{"formula": "La3O6Tl", "sg": "Ibca", "case": "ISPIN = 1", "xc": "DFT (r2SCAN)", "volume [Å³ per atom]": 18}
{"formula": "Th2Ni2Pd", "sg": "P4/mbm", "xc": "DFT (r2SCAN)", "volume [Å³ per atom]": 20}
{"formula": "CdMgS4Zn2", "sg": "I-42m", "xc": "DFT (r2SCAN)", "volume [Å³ per atom]": 22}
{"formula": "Ga4Hf2Ti3", "sg": "P21/c", "xc": "DFT (r2SCAN)", "volume [Å³ per atom]": 17}
{"formula": "CaVO2", "sg": "R-3m", "xc": "r²SCAN+U+rVV10", "volume [Å³ per atom]": 11}
{"formula": "LaMnSi", "sg": "P4/nmm", "xc": "DFT (r2SCAN)", "volume [Å³ per atom]": 22}
{"formula": "O12SnV6", "sg": "P-1", "xc": "r²SCAN+U", "volume [Å³ per atom]": 12}
{"formula": "In2O5Sn", "sg": "Pnnm", "xc": "DFT (r2SCAN)", "volume [Å³ per atom]": 16}
{"formula": "Cu3Ni(OH)6Cl2", "sg": "R-3m", "xc": "r²SCAN+U+rVV10", "volume [Å³ per atom]": 10}
{"formula": "CrB-type BMn", "xc": "DFT (r2SCAN)", "volume [Å³ per atom]": 8, "experimental value": "BMn (Pnma): volume = 8.59 Å³/atom (300 K, diffraction)"}
{"formula": "Ag2GeMgO4", "sg": "I-4", "xc": "DFT (r2SCAN)", "volume [Å³ per atom]": 14}
{"formula": "ferroelectric LiNbO3", "sg": "R3c", "xc": "DFT (r2SCAN)", "volume [Å³ per atom]": 11, "experimental value": "volume = 10.62 Å³/atom (300 K, diffraction)"}
{"formula": "Ti2VO4", "sg": "C2221", "xc": "r²SCAN+U", "volume [Å³ per atom]": 11}
{"formula": "LaCu4Si3", "sg": "P4/mmm", "xc": "DFT (r2SCAN)", "volume [Å³ per atom]": 16}
{"formula": "zinc-blende GaSb", "xc": "r²SCAN+rVV10", "volume [Å³ per atom]": 28}
{"formula": "AlFe8Hf2Nb", "sg": "P3m1", "xc": "DFT (r2SCAN)", "volume [Å³ per atom]": 14}
{"formula": "Br2C3Ca3", "sg": "Cmcm", "xc": "DFT (r2SCAN)", "volume [Å³ per atom]": 20}
{"formula": "Ba2PaBi3", "sg": "C2/m", "xc": "DFT (r2SCAN)", "volume [Å³ per atom]": 40}
{"formula": "cubic BaF2", "xc": "r²SCAN+U", "volume [Å³ per atom]": 20, "experimental value": "volume = 19.86 Å³/atom (diffraction)"}
{"formula": "Nd2Zr2O7", "sg": "Fd-3m", "xc": "DFT (r2SCAN)", "volume [Å³ per atom]": 14, "experimental value": "volume = 13.86 Å³/atom (diffraction)"}
{"formula": "HgZnS2", "sg": "R3m", "xc": "hybrid DFT (HSE06)", "volume [Å³ per atom]": 23}
{"formula": "Sb8S3", "sg": "R-3m", "xc": "vdW-DF3-opt2", "volume [Å³ per atom]": 28}
{"formula": "Cd2Se3Zn", "sg": "Cmc21", "xc": "DFT (r2SCAN)", "volume [Å³ per atom]": 27}
{"formula": "Se6Sn5", "sg": "C2/m", "xc": "DFT (r2SCAN)", "volume [Å³ per atom]": 28}